DFT results

S$_{6}$Sn$_{2}$Zr (space group R$\bar{3}$) was studied in DFT (LDA), where its atomic volume equals 22 Å^3/atom.

Within DFT-HSE06, IO$_{6}$PbSc (space group P312) is found to have a theoretical energy gap of 3.6 eV.

zinc-blende AlAs (space group F$\bar{4}$3m) ((111)-plane biaxial strain: +2%, cell clamped out of plane) was studied in DFT-PBEsol, where its lowest Γ-point phonon frequency excluding acoustic modes (imaginary reported as negative) equals 335.4 1/cm, its mean clamped-ion dielectric constant equals 9.844, its long-wavelength index of refraction (isotropic average) equals 3.138 and its extraordinary minus ordinary refractive index equals -0.029. When unstrained AlAs (F-43m) is measured, the electronic permittivity is 8.16. When unstrained AlAs (sphalerite, F-43m) is measured, the refractive index is 3.2 (at 540 nm).

Within DFT-HSE06, BiLi$_{2}$O$_{6}$Ta (space group R3) ((0001)-plane biaxial strain: +1.5%, cell clamped out of plane) is found to have a theoretical energy gap of 2.9 eV.

Within DFT-PBEsol, FeGeOsRh (space group F$\bar{4}$3m) is found to have a Debye characteristic temperature from elastic data of 351.6 K.

RbAgS (space group P63/mmc) was studied in DFT (LDA), where its heat of formation equals -0.7 eV per atom.

Br$_{2}$ClCsIn$_{2}$ (space group I4/mmm) was studied in DFT-HSE06, where its theoretical energy gap equals 2.8 eV.

LiRh$_{2}$Si$_{2}$ (space group P4/mbm) (using the Rh$_{2}$PdSi$_{2}$ cell parameters) was studied in DFT-r2SCAN, where its average nearest-neighbour interatomic distance equals 2.487 Å and its mean Li-site bond distance (CN = 14) equals 2.860 Å.